Calculated properties

As measured, MnSe (F-43m) has a band gap of 3.4 eV (film). Within r2SCAN+rVV10, NiAs-type MnSe (space group P63/mmc) is found to have a computed smallest direct band-gap energy E_g,dir of 1.59 eV.

Experiment gives SnS (Pnma) a volume of 24.54 Å³/atom (diffraction). SnS (space group P4/nmm) was studied in PBE, where its V/N equals 27.4 Å³ per atom.

BaFeCu2As2 (space group Cmcm) was studied in r2SCAN, where its D_calc equals 6.58 g/cm3, its cohesive energy equals 3.90 eV/atom and its N(E_F) equals 0.28 per eV per atom.

Within r2SCAN, NaPbScF6 (space group C2/c) is found to have a computed smallest direct band-gap energy E_g,dir of 4.38 eV.

When CoO (Fm-3m) is measured, the volume is 9.68 Å³/atom (diffraction). Within HSE06+D3, rock-salt CoO (space group Fm-3m) is found to have a V/N of 9.6 Å³ per atom.

Within HSEsol, Si2As2Se7 (space group Imm2) is found to have a magnetic moment of 0.00 μ_B/atom.

Within r2SCAN, GdMg6Ag (space group Fm-3m) is found to have a V/N of 23.4 Å³ per atom.

Within HSE06, CO2 (space group R-3c) is found to have a computed smallest direct band-gap energy E_g,dir of 7.83 eV.